[HSE06 hybrid DFT] Rb3Ac2ScS6 (C2/m): calculated VBM–CBM gap = 3.40 eV
[HSE06 hybrid DFT] CsKVCl₆ (Cm): calculated VBM–CBM gap = 2.20 eV
[r2SCAN meta-GGA] Sc2Pt4Si3 (Cmce): calculated VBM–CBM gap = 0.00 eV
[r2SCAN meta-GGA] RbPuF₄ (Pnma): calculated VBM–CBM gap = 0.78 eV
[r2SCAN+U] graftonite Fe₃(PO₄)₂ (P2₁/c): calculated VBM–CBM gap = 3.08 eV
[HSE06 hybrid DFT] Cs2TlInBr6 (Fm-3m): calculated VBM–CBM gap = 2.26 eV
[HSE06 hybrid DFT] Rb3(B12H12)Cl (R-3m): calculated VBM–CBM gap = 6.41 eV
[HSE06 hybrid DFT] C11H12N2S (P-1): calculated VBM–CBM gap = 4.34 eV
[HSE06 hybrid DFT] Ba₃WO₆ (Fm3̄m): calculated VBM–CBM gap = 4.09 eV
[HSE06 hybrid DFT] stephanite (Ag₅SbS₄): calculated VBM–CBM gap = 1.56 eV; vs experiment: band gap = 1.62 eV (stephanite, powder, diffuse reflectance spectroscopy)
[r2SCAN+U+rVV10] Cs₂VCl₅F (I4mm): calculated VBM–CBM gap = 1.37 eV
[HSE06 hybrid DFT] MgHg₂Se₃ (Imm2): calculated VBM–CBM gap = 0.97 eV
[r2SCAN meta-GGA] La₂NiSn₄ (Amm2): calculated VBM–CBM gap = 0.00 eV
[HSE06 hybrid DFT] Tl₃La₂AcTe₆ (C2/m): calculated VBM–CBM gap = 1.45 eV
[HSE06 hybrid DFT] C₁₀H₁₀ClN₃O₂S (Cc): calculated VBM–CBM gap = 4.80 eV
[HSE06 hybrid DFT] Ag3BrCl4 (Cc): calculated VBM–CBM gap = 0.49 eV